Computed values

DFT (r2SCAN) predicts that La₄HfZr₃O₁₄ (space group #166) has a formation enthalpy of -3.82 eV atom⁻¹.
DFT-PBEsol gives inverse Heusler Mn₂CoGe (space group #216) (remark: doubtful) a lattice parameter a of 5.647 angstrom. Experiment gives Mn2CoGe (F-43m) a = 5.8 Å (polycrystal, powder XRD).
DFT-PBEsol predicts that the (100) surface of MgPb (space group Pmma) (8.0 Å film) (remark: doubtful) has a near-Fermi-level density of states (DOS, window half-width ≈ 0.2 eV) of 0.641 states/eV per atom.
r2SCAN0 predicts that an isolated sheet of Sb₂Se₃ (space group #62) (1 layer) has a calculated direct gap Eg,dir of 2.102 eV. When bulk Sb2Se3 (Pnma) is measured, the smallest direct gap is 1.22 eV.
DFT (LDA) gives an isolated sheet of ZrSn₂S₆ (space group #12) (2 layers) a hole effective mass (harmonic mean over directions) of 1.045 mₑ.
DFT (r2SCAN) predicts that W₂Mo₅(001) surface (space group #12) (15.5 Å film) (remark: doubtful: it includes the strain energy of another functional's geometry) has a surface energy γ of 3.53 J/m^2.
PBE+D3(BJ) predicts that Sb₄Se₃Te₃ (space group #6) has a formation enthalpy of -0.18 eV atom⁻¹.
RPBE gives a neutral missing sulfur atom (next to 1 Cu and 3 Zr) in LiCuZr₄S₈ (space group #119) (28-atom cell) (remark: doubtful: the average over energy may be far from the value at the Fermi level itself, and can even change the other way) a near-Fermi-level density of states (DOS, window half-width ≈ 0.4 eV) of 0.439 states/eV per atom.
DFT (r2SCAN) predicts that the (001) surface of Hf2Au (space group I4/mmm) (5.8 Å film) has a near-Fermi-level density of states (DOS, window half-width ≈ 0.2 eV) of 1.896 states/eV per atom.
DFT-PBE predicts that In₃P₂Sb(100) surface (space group #44) (8.7 Å film) has a calculated direct gap Eg,dir of 1.042 eV.
PBE+D3 predicts that 2H-AlP(112̄0) surface (11.6 Å film) has a valence band maximum below the vacuum level of 5.66 eV.
DFT (LDA) gives the (010) surface of HfTiGe2 (space group Amm2) (7.5 Å film) a near-Fermi-level density of states (DOS, window half-width ≈ 0.2 eV) of 0.747 states/eV per atom.
SevenNet-l3i5+D3(BJ) (machine-learned potential) gives ReSTe(001) surface (space group #216) (5.0 Å film) a surface energy γ of 0.84 J/m^2.
PET-OMAD-S (machine-learned potential) predicts that SrMg(110) surface (space group #221) (11.8 Å film) has a surface energy γ of 0.39 J/m^2.
PET-OMat-S (machine-learned potential) predicts that InGaS₃ (space group #161) has an incompressibility of 67 GPa.
DFT (LDA) predicts that AgGaBr₄ (space group #63) has an electron effective mass m* of 0.40 mₑ.
PET-OMAD-S (machine-learned potential) gives the (11-20) surface of Mg2AsI (space group R3m) (11.0 Å film) a surface energy γ of 0.32 J/m^2.
DFT-PBEsol predicts that Mg₂Ge₃O₈(100) surface (space group #12) (4.9 Å film) has an EA of 2.01 eV.
DFT-PBE gives ZrP₂(010) surface (space group #62) (7.0 Å film) a surface energy γ of 1.36 J/m^2.
DFT-PBEsol predicts that an isolated sheet of VSe₂ (under +1.6% of biaxial strain in its plane) has a lattice parameter a of 3.313 angstrom and a distance between the outermost atomic planes of 3.119 angstrom.
DFT-PBEsol gives a neutral titanium-on-silicon antisite (site 1 of 2) in TaTi₃Si₄ (space group #47) (32-atom cell) a near-Fermi-level density of states (DOS, window half-width ≈ 0.4 eV) of 0.646 states/eV per atom.
PBE+D3(BJ) gives a neutral missing tellurium atom (next to 3 Nb) in NbWSe₂Te₂ (space group #156) (24-atom cell) (remark: doubtful) a near-Fermi-level density of states (DOS, window half-width ≈ 0.4 eV) of 0.269 states/eV per atom.
PBE0@PBE predicts that LiInO₂(112̄0) surface (space group #166) (6.4 Å film) has a valence band maximum below the vacuum level of 7.22 eV.
r2SCAN+D3(BJ) predicts that rhombohedral WS₂ has a lattice parameter a of 3.169 angstrom, a lattice parameter c of 18.59 angstrom, a mass density of 7.640 g cm⁻³, an average nearest-neighbour interatomic distance of 2.404 angstrom and a mean interlayer distance of 6.197 angstrom. Measurements on it find a = 3.149, c = 18.434 Å (3R) and a density of 7.73 g/cm³ (3R).